{"formula": "Ta2Nb4As3P3", "sg": "C2", "case": "Si substituting for P (SiP) (next to 3 Nb and 3 Ta), 1 in 9", "xc": "r2SCAN+D3(BJ)-ATM", "energy of substitution [eV]": 1.63}
{"formula": "ordered In0.375Ga0.5Al0.125Sb", "sg": "Cm", "case": "neutral Ga vacancy (VGa) (site 1 of 4), 48-atom cell", "xc": "r²SCAN", "remark": "doubtful", "net spin magnetization integrated over the cell [Bohr magnetons]": 0.952, "largest single-site spin moment (m_max) [Bohr magnetons]": 0.186}
{"formula": "BaNi2Sn2O7", "sg": "I4/mmm", "xc": "HISS", "remark": "not the ground state", "largest single-site spin moment (m_max) [Bohr magnetons]": 1.778}
{"formula": "Sr2FeAsO6", "sg": "I4/m", "case": "Mn substituting for Fe, 1 in 4", "xc": "r2SCANh", "remark": "not the ground state", "calculated maximum bandgap in the neighbourhood of the Fermi energy [eV]": 1.542, "calculated energy gap between occupied and unoccupied states [eV]": 1.542, "net spin magnetization integrated over the cell [Bohr magnetons]": 19, "largest single-site spin moment (m_max) [Bohr magnetons]": 4.102}
{"formula": "Ag3TeSe3F", "sg": "R3m", "xc": "M06-HF", "calculated band gap [eV]": 6.52}
{"formula": "ScHfPt4In2", "sg": "P-6m2", "case": "Ti substituting for Hf, 1 in 4", "xc": "r²SCAN", "energy of substitution [eV]": 0.94}
{"formula": "Y2Zn3Ge", "sg": "Fmmm", "case": "neutral Y vacancy (VY) (next to 4 Ge and 8 Zn), 36-atom cell", "xc": "optPBE-vdW", "DOS within ~0.4 eV of EF [states/eV per atom]": 0.525}
{"formula": "Li2PbSnS2Se2", "sg": "C2", "case": "Te substituting for S (TeS), 1 in 8", "xc": "r²SCAN", "a [angstrom]": 11.01, "length of lattice vector b [angstrom]": 6.815, "length of lattice vector c [angstrom]": 6.788, "average distance from the impurity site to the 3 nearest atoms [angstrom]": 2.732, "per-atom volume change ΔV/V0 [%]": 3.837}
{"formula": "karrooite (MgTi2O5)", "sg": "Cmcm", "case": "In substituting for Mg, 1 in 6", "xc": "MACE-MPA-0 (machine-learned potential)", "energy of substitution [eV]": 3.27}
{"formula": "Pt3Ag", "sg": "P-6m2", "case": "neutral N interstitial, 36-atom cell", "xc": "r²SCAN", "DOS within ~0.4 eV of EF [states/eV per atom]": 0.931}
{"formula": "(11-20) Ti2Ru4PtAl3 surface", "sg": "R3m", "case": "4.3 Å film", "xc": "vdW-DF2", "work function Φ [eV]": 4.91}
{"formula": "CdIn2GeO6", "sg": "R3", "case": "neutral H interstitial, 40-atom cell", "xc": "r²SCAN", "calculated maximum bandgap in the neighbourhood of the Fermi energy [eV]": 1.566, "calculated energy gap between occupied and unoccupied states [eV]": 0.000}
{"formula": "RuPt5", "sg": "P4/mmm", "case": "(110) surface, 7.7 Å film", "xc": "HSEsol", "calculated band gap [eV]": 0.00}
{"formula": "BeCd3S2Te2", "sg": "R3m", "case": "neutral Cd-on-S antisite (CdS) (next to 1 Be), 32-atom cell", "xc": "r²SCAN", "largest displacement magnitude among host-lattice atoms [angstrom]": 0.518}
{"formula": "Pb7SnS8", "sg": "P4/mmm", "case": "neutral Pb vacancy (VPb) (site 1 of 4), 32-atom cell, from the pure elements", "xc": "r²SCAN", "remark": "doubtful: a reported test of magnetic order or of stability may not show what is said of it", "E_form [eV]": 2.42}
{"formula": "MnCr2SnO6", "sg": "R3", "xc": "WC", "largest single-site spin moment (m_max) [Bohr magnetons]": 4.333}
{"formula": "stannite-type Cu2CdSnTe4", "case": "I substituting for Te (ITe), 1 in 16", "xc": "r²SCAN", "energy of substitution [eV]": 0.36}
{"formula": "(010) BaSrCrO4 surface", "sg": "P21/m", "case": "5.8 Å film", "xc": "r²SCAN", "surface formation energy [J/m^2]": 0.56}
{"formula": "Sr3Ti2SnO9", "sg": "P-3m1", "case": "neutral Sr vacancy (site 2 of 2), 30-atom cell", "xc": "TASK", "net spin magnetization integrated over the cell [Bohr magnetons]": 2, "largest single-site spin moment (m_max) [Bohr magnetons]": 0.201}
{"formula": "ZrTiN", "sg": "Pmmn", "case": "Hf substituting for Zr (HfZr), 25% Hf", "xc": "GGA-PBEsol", "DOS within ~0.4 eV of EF [states/eV per atom]": 0.681}
{"formula": "Ca2ScMoO6", "sg": "C2/m", "case": "Ta substituting for Mo (TaMo), 1 in 4", "xc": "r2SCAN+D3(BJ)", "remark": "doubtful: it includes the strain energy of another functional's geometry", "energy of substitution [eV]": -4.06}
{"formula": "RbTlCdSe2", "sg": "C2/m", "case": "(010) surface, 6.6 Å film", "xc": "HSE", "remark": "doubtful: it includes the strain energy of another functional's geometry", "surface formation energy [J/m^2]": 0.26}
{"formula": "AgSbSe3", "sg": "C2/m", "xc": "r²SCAN", "a [angstrom]": 14.83, "length of lattice vector b [angstrom]": 3.943, "length of lattice vector c [angstrom]": 10.09, "mass per unit volume [g/cm3]": 5.644, "avg. NN distance rNN [angstrom]": 2.622, "β angle of the conventional unit cell [deg]": 111.4}
{"formula": "La3Ga3Al", "sg": "P-1", "case": "neutral Al-on-La antisite (AlLa) (next to 2 Al, 6 Ga and 4 La), 28-atom cell, from the pure elements", "xc": "GGA-PBEsol", "E_form [eV]": 1.38}
{"formula": "AuInSn", "sg": "P42/mmc", "xc": "PET-OMAD-S (machine-learned potential)", "C44 [GPa]": 4.89, "Poisson's ratio (Hill)": 0.444}
{"formula": "Y4LuP5", "sg": "I4/m", "xc": "GGA-PBEsol", "atomic volume [Å3/atom]": 21.6}
{"formula": "ordered PtSe1.6Te0.4", "sg": "P-3m1", "case": "neutral Se-on-Pt antisite (SePt) (site 2 of 3), 45-atom cell", "xc": "r2SCAN+D3(BJ)", "average outward movement of the atoms coordinating the defect site [angstrom]": 0.142, "largest displacement magnitude among host-lattice atoms [angstrom]": 0.146}
{"formula": "MgSeO4", "sg": "I-4", "xc": "vdW-DF3-opt1", "calculated Eg (direct) [eV]": 4.102}
{"formula": "Si2CN4", "sg": "Aea2", "xc": "HSE", "a [angstrom]": 7.362, "length of lattice vector b [angstrom]": 5.485, "length of lattice vector c [angstrom]": 4.858, "lab value": "a = 5.44, b = 13.58, c = 4.81 Å (powder, diffraction, on the paper's own axes)"}
{"formula": "AlB2P2As", "sg": "I-4m2", "case": "(100) surface, 6.9 Å film", "xc": "HSE12", "calculated band gap [eV]": 0.38}
{"formula": "ordered Sn0.4375Ge0.5625", "sg": "P1", "xc": "HSE", "calculated energy gap between occupied and unoccupied states [eV]": 0.000}
{"formula": "BaPdSi3", "sg": "I4mm", "xc": "r2SCAN+SOC", "DOS within ~0.2 eV of EF [states/eV per atom]": 0.366}